{"formula": "CuPbI3", "sg": "P3m1", "case": "orbitals: Cu I Pb", "xc": "r²SCAN+rVV10", "exfoliation energy per unit area [meV Å⁻²]": 15.3, "relative Cu-s weight at the valence band edge of the isolated layer [%]": 0.0, "proportion of copper d states at the valence-band edge of an isolated monolayer [%]": 56, "relative I-s weight at the valence band edge of the isolated layer [%]": 0.0, "proportion of iodine p states at the top of the valence band of a free-standing single layer [%]": 42, "relative Pb-s weight at the valence band edge of the isolated layer [%]": 0.0}
{"formula": "Sn2MgLa2", "sg": "P4/mbm", "xc": "r²SCAN", "magnetic moment per atom [Bohr magnetons per atom]": 0.00}
{"formula": "ordered Ca13Te0.5S13.5", "sg": "I4/mmm", "xc": "r²SCAN", "E_form [eV per atom]": -2.33}
{"formula": "Cu grown on Rh(100) at 450 K with a deposition rate of 0.2 ML/s", "xc": "VASP (PBE)", "on-terrace diffusion activation energy Ea [eV]": 0.561, "step-descent barrier [eV]": 0.402, "log₁₀ of the island number density in cm⁻²": 11.90, "bare area fraction of the seed at θ = 1 ML [%]": 8.76, "atoms exchanged into the seed [%]": 0.0}
{"formula": "AlPO4", "sg": "Cmcm", "case": "compare: structure", "experimental value": "AlPO4 (P3221): volume 12.88 Å³/atom (298 K, diffraction); AlPO4 (berlinite, P3121): formation enthalpy -1733.4 kJ/mol (298.15 K)", "xc": "LDA", "volume in the local-density approximation [Å^3/atom]": 9.40, "E_f (LDA) [eV per atom]": -2.950}
{"formula": "Y2O2BrCl", "sg": "P4mm", "case": "face: (0 0 1)", "xc": "r²SCAN+rVV10", "{001} Wulff area fraction [%]": 71}
{"formula": "BeCuBr3", "sg": "C2/m", "xc": "r²SCAN+rVV10", "magnetic moment per atom [Bohr magnetons per atom]": 0.00}
{"formula": "CeCs2B6O12", "sg": "R-3", "case": "(0001) surface", "xc": "r²SCAN+rVV10", "ionisation energy [eV]": 6.04}
{"formula": "Al2SrSi2", "sg": "P-3m1", "case": "(10-11) surface", "xc": "r²SCAN", "E_surf [J/m^2]": 0.62}
{"formula": "Ir3Au/Os(0001) at −1.5% strain, 150 °C, 10000 Pa", "xc": "Our DFT code (PBE)", "remark": "counted from water less hydrogen", "energy of adsorbed oxygen [eV]": 0.77}
{"formula": "ThNiSb", "sg": "F-43m", "xc": "r²SCAN", "ρ [g/cc]": 9.79, "energy relative to competing phases [meV per atom]": 119, "crystal binding energy relative to isolated atoms [eV per atom]": 5.16, "N(EF) [per eV per atom]": 0.73}
{"formula": "In7Rh2Nd", "sg": "I4/mmm", "case": "(001) surface", "xc": "RPBE", "H adsorption energy (RPBE) [eV]": 0.07, "CH3 adsorption energy (RPBE) [eV]": 1.06, "relative adsorption energy Ead(H) − Ead(CH3) at the RPBE level [eV]": -0.98}
{"formula": "BaScCu8", "sg": "R3m", "xc": "r²SCAN", "ρ [g/cc]": 6.48, "crystal binding energy relative to isolated atoms [eV per atom]": 3.74, "N(EF) [per eV per atom]": 0.544}
{"formula": "beta-ThNa2F6", "xc": "r²SCAN", "ρ [g/cc]": 5.54, "energy relative to competing phases [meV per atom]": -34, "crystal binding energy relative to isolated atoms [eV per atom]": 5.32}
{"formula": "LuNaO2", "sg": "C2/c", "xc": "r²SCAN", "V/N [Å^3/atom]": 12.9}
{"formula": "AlSb with 10^19 zinc dopant atoms per cubic centimetre, synthesized at 700 °C with the anion share set to 0.6", "xc": "HSE (33% exact exchange) defect energies in mass action", "log₁₀ of the free-hole density nh in cm⁻³": 19.00, "supersaturation Δμ [eV]": -0.414}
{"formula": "Ga2ZrGe", "sg": "I4/mmm", "case": "H interstitial (H_i)", "xc": "r²SCAN", "interstitial hydrogen binding energy [eV]": -0.85, "effective volume of one added hydrogen atom [Å^3]": 7.2, "change in total magnetic moment of the cell on adding one H atom [μ_B]": 0.00}
{"formula": "BeSO4", "sg": "I-4", "experimental value": "density 2.5 g/cm³ (tetragonal, 298 K)", "xc": "r²SCAN", "ρ [g/cc]": 2.50, "energy relative to competing phases [meV per atom]": -185, "crystal binding energy relative to isolated atoms [eV per atom]": 5.00}
{"formula": "AcZrTa5W3", "sg": "P4/nmm", "case": "(001) surface", "xc": "r²SCAN", "work function φ [eV]": 3.03}
{"formula": "NiPrSi", "sg": "I4_1md", "case": "(101) surface, spin polarization neglected", "xc": "r²SCAN", "E_surf [J/m^2]": 1.44}
{"formula": "AgIrSrBa", "sg": "Pmmn", "xc": "GGA-PBE", "V/N [Å^3/atom]": 31.1}
{"formula": "CuTlBrCl2", "sg": "I4/mcm", "xc": "r²SCAN+rVV10", "E_form [eV per atom]": -0.86}
{"formula": "Ga2Cu", "sg": "Fm-3m", "xc": "r²SCAN", "magnetic moment per atom [Bohr magnetons per atom]": 0.00}
{"formula": "TiHf2TlS6", "sg": "P-62m", "xc": "r²SCAN", "remark": "the magnetic order is undecided", "maximum on-site magnetic moment [μ_B]": 0.50, "saturation magnetization [T]": 0.00, "Fermi-level spin polarization magnitude [%]": 0.0, "min(E_non-FM) − EFM [meV per magnetic atom]": -1.3}
{"formula": "Cd2BeTe3", "sg": "Imm2", "xc": "r²SCAN", "E_form [eV per atom]": -0.50}
{"formula": "CsSc5AlTe2", "sg": "P4/mmm", "case": "(001) surface", "xc": "GGA-PBE", "work function φ [eV]": 1.19}
{"formula": "BaHf(BO3)2", "sg": "R-3", "experimental value": "BaHf(BO3)2 (R3c): volume 13.00 Å³/atom (295 K, diffraction)", "xc": "r²SCAN+rVV10", "V/N [Å^3/atom]": 12.8}
{"formula": "Cd2SCl2", "sg": "I-42d", "xc": "r²SCAN", "magnetic moment per atom [Bohr magnetons per atom]": 0.00}
{"formula": "RaKAs", "sg": "F-43m", "xc": "HSE06", "theoretical minimum direct band gap [eV]": 1.92}
{"formula": "Ni5Al4As", "sg": "P4/mmm", "xc": "r²SCAN", "theoretical band-gap energy [eV]": 0.00}
{"formula": "TaS2Br2", "sg": "P-1", "xc": "r²SCAN+rVV10", "theoretical smallest direct bandgap minus fundamental bandgap of an isolated layer [eV]": 0.02, "ionisation energy of a free-standing layer [eV]": 5.64, "vacuum potential step across an isolated monolayer [eV]": 0.00, "theoretical band gap shift of the free-standing single layer relative to the bulk [eV]": 0.21, "net magnetic moment per unit area of a freestanding monolayer [μB per nm²]": 0}
{"formula": "Hf2Se", "sg": "P-3m1", "xc": "r²SCAN+rVV10", "E_form [eV per atom]": -0.89}